First-principles data

Formula & Symmetry & Case & observed & Theory & Remark & Result \\
\hline
Co2Si & Pnma & Al substituting for Co (site 2 of 2), 1 in 16 & - & PBEsol & - & D(E) averaged from about 0.4 eV below to about 0.4 eV above E$_F$ 0.868 states/eV per atom; electron spin polarization in an energy window around E$_F$ -9.15 %; cell spin magnetic moment 3.868 μB; maximum spin magnetic moment on a single atom 0.401 μB \\
monoclinic Ta$_2$NbIn$_2$S$_6$ & C2, #5 & neutral S self-interstitial, supercell size: 33 atoms & - & vdW-DF2 & - & D(E) averaged from about 0.4 eV below to about 0.4 eV above E$_F$ 0.295 states/eV per atom \\
rhombohedral LaAlO3 & R-3c & Er substituting for La, 1 in 8 & - & PET-OMat-S (machine-learned potential) & - & ΔE$_{sub}$ 0.37 eV \\
monoclinic Mg$_2$Cd$_2$S$_3$Se & Cm, #8 & - & - & r²SCAN+D3(BJ)-ATM & - & volume 24.5 Å³/atom \\
Zr6RuIn & R-3 & neutral Ru vacancy, 32-atom cell, from the pure elements & - & PBEsol & - & E$_f$ 2.81 eV \\
tetragonal Zr$_2$NbRh & P4/mmm, #123 & - & - & PBEsol & - & D(E) averaged from about 0.2 eV below to about 0.2 eV above E$_F$ 1.007 states/eV per atom; avg. Fermi velocity v$_F$ 3.583 10⁵ m/s \\
tetragonal TaVO$_5$(100) & P4/n, #85 & 10.2-Å-thick slab & - & sX-LDA & doubtful: the cell's symmetry or starting geometry may have kept it from a lower structure & theoretical E$_g$ (direct) 2.935 eV \\
tetragonal Ga$_7$N$_2$P$_5$ & I$\bar{4}$m2, #119 & - & - & vdW-DF3-opt2 & - & E$_f$ -0.30 eV/atom \\
Pd3CuAgSb & Pm & - & - & PBEsol & - & calculated density 11.04 g/cc; mean distance to the closest neighbouring atom 2.707 angstrom; average distance d$_{avg}$ from Ag to the 12 nearest atoms 2.800 angstrom; average distance d$_{avg}$ from Cu to the 12 nearest atoms 2.769 angstrom \\
orthorhombic ordered In$_{0.5}$Ga$_{0.5}$Sb(110) & Pmc2$_1$, #26 & 15.4-Å-thick slab & - & HSE06 & - & IP 4.83 eV \\
SrTiF5 & C2/c & Pb substituting for Ti, 1 in 4 & - & r²SCANh & - & theoretical largest energy gap near the Fermi level 2.107 eV; theoretical E$_{LUMO}$ − E$_{HOMO}$ 0.262 eV; cell spin magnetic moment 2 μB; maximum spin magnetic moment on a single atom 0.767 μB \\
TaFeSi & Pnma & (100) surface, 12.2 Å film & - & r²SCAN+rVV10 & doubtful & E$_{vac}$ − E$_F$ 4.85 eV \\
NaRaIrH6 & F-43m & neutral Ra vacancy, 36-atom cell & - & PBEsol+D3(BJ)-ATM & - & cell spin magnetic moment 2 μB; maximum spin magnetic moment on a single atom 0.175 μB \\
monoclinic pentavanadium octasulfide & C2/m, #12 & Cu dopant on a vanadium site (site 1 of 3), 1/10 substitution & - & PBEsol & - & D(E) averaged from about 0.4 eV below to about 0.4 eV above E$_F$ 0.703 states/eV per atom; electron spin polarization in an energy window around E$_F$ 10.20 %; cell spin magnetic moment 4.043 μB; maximum spin magnetic moment on a single atom 1.318 μB \\
tetragonal W$_8$Ru(110) & I4/mmm, #139 & 13.3-Å-thick slab & - & HSE06 & - & D(E) averaged from about 0.2 eV below to about 0.2 eV above E$_F$ 0.641 states/eV per atom \\
SnC4Si7 & Cm & - & - & WC & - & D(E) averaged from about 0.4 eV below to about 0.4 eV above E$_F$ 0.242 states/eV per atom \\
tetragonal Mo$_2$CoNi & P4/mmm, #123 & - & - & r2SCAN & - & D(E) averaged from about 0.4 eV below to about 0.4 eV above E$_F$ 0.740 states/eV per atom; electron spin polarization in an energy window around E$_F$ 15.07 %; maximum spin magnetic moment on a single atom 1.256 μB \\
MgLa2Al7 & P-4m2 & Ga substituting for Al (site 1 of 5), 1 in 28 & - & PET-OMat-S (machine-learned potential) & - & ΔE$_{sub}$ -0.11 eV \\
orthorhombic SrPbCuO$_2$F$_2$ & Cmcm, #63 & - & - & SevenNet-l3i5 (machine-learned potential) & - & E$_f$ -2.06 eV/atom \\
CoNi3Cu4 & P-4m2 & neutral Ni vacancy (next to 2 Co, 8 Cu and 2 Ni), 32-atom cell, from the pure elements & - & PBEsol & - & E$_f$ 1.47 eV \\
rhombohedral FeCu$_2$Al$_4$(10$\bar{1}$1) & R$\bar{3}$m, #166 & 10.5-Å-thick slab & - & PBEsol & - & D(E) averaged from about 0.2 eV below to about 0.2 eV above E$_F$ 0.434 states/eV per atom \\
cubic Pd$_2$P(111) & Fm$\bar{3}$m, #225 & 13.0-Å-thick slab & - & PET-OMat-S (machine-learned potential) & - & specific surface energy 0.59 J/m² \\
InGa3Te3Se & P3m1 & S substituting for Se, 1 in 4 & - & LDA & doubtful: it includes the strain energy of another functional's geometry & ΔE$_{sub}$ -0.24 eV \\
Ni$_2$GaP & - & slab model of the (010) surface, ~8 Å thick, indexed on the ordered crystal's axes & - & LDA & - & D(E) averaged from about 0.2 eV below to about 0.2 eV above E$_F$ 0.566 states/eV per atom \\
TbNi2B2C & I4/mmm & (100) surface, 7.0 Å film & - & HSE06 & - & total magnetic moment per atom 1.04 μB/atom \\
hexagonal FeGe & P6/mmm & - & FeGe (P213): volume = 12.89 Å³/atom (diffraction) & PBEsol & - & volume 13.8 Å³/atom \\
Mo$_2$GaC MAX phase & P6$_3$/mmc, #194 & Sb dopant on a Mo site, 1/16 substitution & - & r2SCAN & - & ΔE$_{sub}$ 4.07 eV \\
orthorhombic rubidium hydrogen sulfide(100) & Cmcm, #63 & 9.8-Å-thick slab & - & PBEsol & - & IP 4.39 eV \\
monoclinic K$_2$S$_2$O$_5$(010) & P2$_1$/m, #11 & 9.2-Å-thick slab & - & PBEsol & - & specific surface energy 0.27 J/m² \\
rhombohedral ordered AlAs$_{0.4}$Sb$_{0.6}$(11$\bar{2}$0) & R3m, #160 & 4.2-Å-thick slab & - & LDA & - & IP 5.50 eV \\
trigonal CeH2P2O6 & P-3m1, No. 164 & - & a = 5.686, c = 5.61 Å (293 K, diffraction) & r²SCAN+D3(BJ) & doubtful & unit-cell edge length c 5.260 angstrom; mean interlayer distance 5.260 angstrom \\
Sc4AsS2 & P21/m & Ge substituting for As, 1 in 4 & - & r2SCAN & - & ΔE$_{sub}$ 0.94 eV \\